LiVS3 (P1); DFT (PBEsol) (remark: doubtful: it relaxed to a cell whose proportions differ from the given one's by over 8%); maximum zone-centre vibrational frequency of the computational cell 545.1 1/cm
GaAsS4 (I-4), 3 GPa; hybrid DFT (HSE06); computed band gap 2.5 eV
POFCl2 (P21/c), 8 GPa; rVV10; lowest zone-centre optic mode frequency (negative when imaginary) 76.94 1/cm
hexagonal cadmium selenide, (10-10) biaxial strain, ε = +1%; TPSS; average volume per atom 30 A^3/atom [expt.: unstrained CdSe (P63mc): volume = 28.05 Å³/atom (diffraction)]
Zr2CO (R-3m), +1% strain applied along the [0001] axis; DFT (r2SCAN); a 3.272 Å; c-axis lattice parameter 16.45 Å; calculated density 6.871 g/cm^3; average nearest-neighbor distance 2.303 Å; distance from carbon to the closest atom in its first coordination shell 2.269 Å; maximum first-shell C–neighbour separation r_max 2.269 Å
Ti3Co6Ni2Pt (C2/m); DFT (r2SCAN) (remark: doubtful); net magnetic moment μ 0.5 μB per atom
sodium hydrogen selenide (P21/m); PET-OMat-S (machine-learned potential); formation energy -0.6 eV atom⁻¹ [expt.: NaHSe (phase not stated): formation enthalpy = -27.8 kcal/mol (298 K)]
Cs2CaCd2Te4 (C2/m); BLYP; computed band gap 1.5 eV
ordered Sn0.2Si0.8C (Imm2); hybrid DFT (HSE06); computed band gap 1.7 eV
silver aluminum selenide (R-3m); TASK; computed direct gap E_g,dir 2.568 eV [expt.: AgAlSe2 (I-42d): band gap = 2.55 eV]
Ni5Ge (Cmmm); DFT (PBEsol) (remark: without LO-TO splitting); ω_max(Γ) 296 1/cm
FeNi3Al4 (P4/mmm), -2.4% biaxial strain in the (100) plane; PET-OMAD-S (machine-learned potential) (remark: without LO-TO splitting); ω_max(Γ) 419 1/cm
Be2CuGaTe4 (I-42m); DFT (r2SCAN) (remark: without LO-TO splitting); ω_max(Γ) 462 1/cm
In3GaP2Sb2 (C2), (100) biaxial strain, ε = +3%; MACE-MPA-0 (machine-learned potential); strain energy 9.611 meV/atom; average of the two in-plane principal stresses (tension taken as positive) 1.712 GPa
body-centered cubic vanadium; HISS; computed band gap 0.0 eV [expt.: band gap = 0 eV (a metal, no gap)]
Hf10PbSi (C2/m), constrained to the Ti10PbSi lattice; SevenNet-0 (machine-learned potential) (remark: doubtful: it relaxed to a cell whose proportions differ from the given one's by over 8%); lowest zone-centre optic mode frequency (negative when imaginary) 42.75 1/cm